- Mg3SSe2 in No. 156, uniaxial strain ε = -0.5% along [11-20]: DFT (PBE) V/N 25.5 Å3/atom
- rutile titanium(IV) oxide, (001) biaxial strain, ε = -3%: DFT (PBEsol) V/N 10.0 Å3/atom; vs expt.: unstrained TiO2 (P42/mnm): volume 10.41 Å³/atom (diffraction)
- Sr2SnTiO6 in No. 87: rigid-ion Morse (force field) (remark: doubtful) V/N 12.7 Å3/atom
- MoSSe in No. 187: PBE+D3(BJ) V/N 18.4 Å3/atom
- beta-disilver telluride: DFT (r2SCAN) V/N 23.0 Å3/atom; vs expt.: volume 22.56 Å³/atom (297 K, diffraction)
- ordered Hf0.5Ti0.5O2 in No. 31: SevenNet-l3i5 (machine-learned potential) V/N 11.7 Å3/atom
- Ge3Si5 in Amm2: DFT (PBE) V/N 21.6 Å3/atom
- Ti in Fm-3m: PET-OMat-S (machine-learned potential) V/N 17.2 Å3/atom; vs expt.: Ti (P63/mmc): volume 17.64 Å³/atom (diffraction)
- ZnS in P3m1, -1.2% uniaxial strain along [0001]: DFT (PBEsol) V/N 19.1 Å3/atom; vs expt.: unstrained ZnS (P63mc): volume 19.81 Å³/atom (diffraction)
- LiMg2Mn3O8 in No. 160, under 5 GPa pressure: PET-OMat-S (machine-learned potential) V/N 10.2 Å3/atom
- TiBiFe2O6 in No. 146: DFT (PBEsol) V/N 11.3 Å3/atom
- TiW in No. 65, uniaxial strain ε = -3% along [010]: PET-MAD-S 1.6 (machine-learned potential) V/N 16.0 Å3/atom
- TaMo in No. 65, (100) biaxial strain, ε = +2.25%: DFT (PBE) V/N 17.4 Å3/atom
- In2GaP3 in Cm: DFT (PBE) V/N 24.5 Å3/atom
- ordered Mg0.5Hg0.5Se in No. 123, under 1.5 GPa pressure: DFT (PBE) V/N 22.4 Å3/atom
- ordered Mg0.2Zn0.8S0.8Se0.2 in No. 160, uniaxial strain ε = +1.5% along [0001]: DFT (PBE) V/N 21.6 Å3/atom
- PbSn4Se5 in I4/mmm: PET-OMat-S (machine-learned potential) V/N 28.3 Å3/atom
- In5GaNAs5 in No. 8: MACE-MPA-0 (machine-learned potential) V/N 26.0 Å3/atom
- Cu4PtNi2Al in No. 166: DFT (PBEsol) V/N 11.9 Å3/atom
- HfTi4N5 in R-3m, -1.5% uniaxial strain along [11-20]: DFT (PBE) V/N 10.0 Å3/atom
- γ-germanium(II) telluride: optB88-vdW V/N 29.4 Å3/atom; vs expt.: GeTe (Fm-3m): volume 26.81 Å³/atom (diffraction)
- ordered In0.5Al0.5As0.25Sb0.75 in No. 44, under 2 GPa pressure: PET-OMat-S (machine-learned potential) V/N 24.6 Å3/atom
- ordered Cd0.25Hg0.25Zn0.5Se in No. 156: MACE-MPA-0 (machine-learned potential) V/N 27.0 Å3/atom
- Er3Mn2Ge3 in Cmcm: DFT (PBE) V/N 19.8 Å3/atom
- HLuO2 in No. 31: DFT (r2SCAN) V/N 10.9 Å3/atom
- PtPd2NiGe4 in No. 6, (001) biaxial strain, ε = -4.5%: DFT (PBE) V/N 15.4 Å3/atom
- AlGaZnO4 in No. 74: SevenNet-0 (machine-learned potential) V/N 10.3 Å3/atom
- Al3PAsSb in No. 8: DFT (PBE) V/N 24.7 Å3/atom
- Sn2SbAuTe5 in No. 156: SevenNet-l3i5 (machine-learned potential) V/N 31.0 Å3/atom
- Sr3HfTiO7 in No. 107, (110) biaxial strain, ε = +2%: DFT (r2SCAN) V/N 14.2 Å3/atom
- TlCoVO4 in No. 8: PBE+U V/N 12.6 Å3/atom
- CaSn3Se2S2 in No. 123, (001) biaxial strain, ε = -1%: DFT (PBEsol) V/N 24.4 Å3/atom